BN (space group P-6m2), +1.5% biaxial strain in the (0001) plane; GFN1-xTB (tight binding) (remark: doubtful); conduction-band effective mass: 1.55 mₑ
GeSiO4 (space group C2), under uniaxial strain of +1.5% in the [100] direction; HSE06@PBE; calculated Eg^dir: 6.285 eV
AuGaS2 (space group P4/nmm), on the lattice of AuGaSe2; PBE+D3(BJ); mean NN distance: 2.540 angstrom; ⟨d⟩ from the S site to its 6 NNs: 2.716 angstrom
Ag2InSn (space group P-6m2), +1.5% uniaxial strain along [0001]; PBEsol (remark: doubtful); avg. Fermi velocity vF: 9.262 10⁵ m/s
Ga7Te10 (space group R32); PBE; hole effective mass (harmonic mean over directions): 2.206 mₑ
NiSb2O4 (space group P42/mbc); PBE+U; a: 8.499 angstrom; lattice constant c: 6.058 angstrom; vs lab value: a = 8.37, c = 5.92 Å (PbPb2O4 type)
LuCuO2 (space group R-3m), under an applied pressure of 1.5 GPa; HSE06; calculated band gap: 3.92 eV
GaIn4As5 (space group Cm); r2SCAN; calculated band gap: 0.16 eV; vs lab value: In0.8Ga0.2As (alloy, zinc blende, F-43m): band gap 0.56 eV (film, 77 K, photoluminescence)
Ge4Se3Te (space group Pm), -1.2% biaxial strain in the (001) plane; r2SCAN+rVV10; atomic volume: 24.5 Å3/atom
Lu4AlNbO10 (space group Cc), +1.5% biaxial strain in the (001) plane; PBE; calculated Eg^dir: 3.602 eV
thortveitite-type Ca2As2O7; PBEsol (remark: doubtful); hole effective mass (harmonic mean over directions): 1.963 mₑ
Ta4TiNbC2N4 (space group P3m1); MACE-MPA-0 (machine-learned potential); bulk modulus K: 309 GPa
B2 PtAl (space group Pm-3m); r2SCAN (remark: without LO-TO splitting); highest-frequency Γ mode without LO–TO splitting: 225 cm^-1
Ga2ScN3 (space group P63mc), fixed Ga2AlN3 cell; HSE06; calculated Eg^dir: 3.964 eV
CrB-type YSi (space group Cmcm), -1.2% biaxial strain in the (100) plane; MACE-MPA-0 (machine-learned potential); strain energy: 3.133 meV per atom; half-trace of the in-plane stress tensor (compression negative): -1.972 GPa
L12 Pd3Fe (space group Pm-3m); PBEsol; net spin moment: 1.09 Bohr magnetons per atom; vs lab value: saturation moment per atom 1.147 μB (experimental moment per unit cell)